Calculated properties

At the CHGNet 0.3.0 (machine-learned potential) level, cubic perovskite SrNbO3 [Pm-3m] (+1.6% biaxial strain in the (111) plane, other dimensions held) shows a total energy per atom referenced to zero strain of 5.953 meV/atom and a mean in-plane normal stress in the tension-positive convention of 4.289 GPa.

At the SevenNet-0 (machine-learned potential) level, magnesium pyrovanadate (Mg2V2O7) [No. 2] shows a volume per atom of 12.7 Å³/atom. In the lab, Mg2V2O7 (P-1) shows a volume of 12.13 Å³/atom (diffraction).

At the GFN1-xTB (tight binding) level, ZrNb3Se8 [No. 166] (biaxially strained by -2.4% in the (0001) plane) (remark: doubtful: it relaxed to a cell whose proportions differ from the given one's by over 8%) shows a density of states N(E) averaged over approximately EF ± 0.4 eV of 1.010 states/eV per atom, a total energy per atom referenced to zero strain of 3.809 meV/atom and a mean in-plane normal stress in the tension-positive convention of -1.600 GPa.

According to DFT (r2SCAN), WCu2Al [No. 123] has a volume per atom of 13.1 Å³/atom.

According to hybrid DFT (HSE06), NaAg2AlF6 [No. 225] (under 4.5 GPa pressure) has an a-axis lattice constant of 7.837 Å, a mass per unit volume of 5.239 g cm⁻³, an average nearest-neighbor distance of 2.021 Å, a minimum distance from F to its nearest neighbors of 1.789 Å, a d_max from F to its first coordination shell of 1.789 Å and a change in cell volume of -5.997 %.

At the vdW-DF-C09 level, CrMn2Pd [No. 225] (remark: doubtful) shows a total magnetic moment per atom of 1.14 μB/atom.

At the DFT-PBEsol level, CuAgAl2S3Te [No. 8] (remark: doubtful) shows a hole conductivity effective mass (directional harmonic mean) of 0.502 m0.

At the PET-MAD-S 1.6 (machine-learned potential) level, magnesium orthosilicate (Mg2SiO4) [No. 164] (biaxially strained by -2.4% in the (0001) plane) shows a total energy per atom referenced to zero strain of 9.834 meV/atom and a mean in-plane normal stress in the tension-positive convention of -6.572 GPa.

At the r2SCAN+rVV10 level, GaB2N2As [No. 42] (lattice parameters set to AlB2N2As values) shows an electron band mass of 0.32 m0.

According to DFT (r2SCAN), In2PbC [No. 194] has a mass per unit volume of 8.886 g cm⁻³, an average nearest-neighbor distance of 2.621 Å, an a-axis lattice constant of 3.554 Å, a c of 15.34 Å and a ⟨dNN⟩ (Pb site, 12-fold coordination) of 3.439 Å.

According to OFR2, L12 Ni3Sn [Pm-3m] (-0.5% biaxial strain in the (001) plane) has a volume per atom of 12.4 Å³/atom. Experimentally, unstrained Ni3Sn (Pm-3m) has a volume of 13.03 Å³/atom (diffraction).

At the DFT (r2SCAN) level, Sb2TeO6 [No. 68] shows a volume per atom of 13.5 Å³/atom.

According to HSE03, titanium aluminum carbide 312 (Ti3AlC2) [No. 194] has a volume per atom of 12.5 Å³/atom.

According to PET-OMat-S (machine-learned potential), TaAlGe [No. 107] (remark: without LO-TO splitting) has a highest Γ-point phonon frequency of 268 cm^-1.

According to DFT (r2SCAN), MoCu2B4 [No. 71] (uniaxial strain ε = +0.75% along [010]) has a volume per atom of 8.9 Å³/atom.

According to DFT-PBEsol, FeCo3Ge [No. 63] (under 2 GPa pressure) has a total magnetic moment per atom of 1.27 μB/atom.

According to hybrid DFT (HSE06), germanium carbide (GeC) [No. 160] (lattice parameters set to SiC values) has an average nearest-neighbor distance of 1.882 Å and a ⟨dNN⟩ (Ge site, 4-fold coordination) of 1.883 Å.

At the DD-RSH-CAM level, Ga2Al4P5As [No. 156] (biaxially strained by -4.5% in the (0001) plane) shows an E_onset (α = 10 μm⁻¹) of 3.943 eV, a R(589 nm) of 24.84 %, a n at 589 nm of 2.987, a k at 589 nm of 0.000, a n at 193 nm of 2.184 and a k at 193 nm of 3.191.

According to r2SCAN+SOC, Sc4Ag2CuAl [No. 166] has a volume per atom of 19.1 Å³/atom.

At the DFT (r2SCAN) level, SnBi4S7 [Cm] (-4.5% uniaxial strain along [100], other dimensions held) shows a calculated smallest direct gap of 0.483 eV.

According to MACE-MPA-0 (machine-learned potential), MnFeGe [No. 59] (biaxially strained by +0.8% in the (001) plane) has a total energy per atom referenced to zero strain of 1.295 meV/atom and a mean in-plane normal stress in the tension-positive convention of 1.915 GPa.

According to DFT (r2SCAN), Cd2ZnS2Te [No. 156] (uniaxial strain ε = -1.5% along [1-100]) has an a-axis lattice constant of 4.144 Å, a c of 10.50 Å, a mass per unit volume of 5.069 g cm⁻³, an average nearest-neighbor distance of 2.522 Å, a minimum distance from S to its nearest neighbors of 2.460 Å and a d_max from S to its first coordination shell of 2.556 Å.

At the DFT (r2SCAN) level, Ge2HgS2Te [No. 164] (under 1.5 GPa pressure) shows a change in cell volume of -2.180 %.

At the DFT (LDA) level, CsTlIn2Cl4 [No. 10] (remark: doubtful) shows an electron band mass of 0.41 m0.